First-principles data

crystal; symmetry; case; theory; result; experiment
SiO2; P1; -1% biaxial strain in the (001) plane; non-SCC DFTB (tight binding); "energy relative to the unstrained cell 0.590 meV/atom; mean in-plane stress, positive in tension -0.543 GPa"; -
t-HfO2; -; -; LDA; volume 10.4 Å³/atom; HfO2 (P21/c): volume 11.53 Å³/atom (diffraction)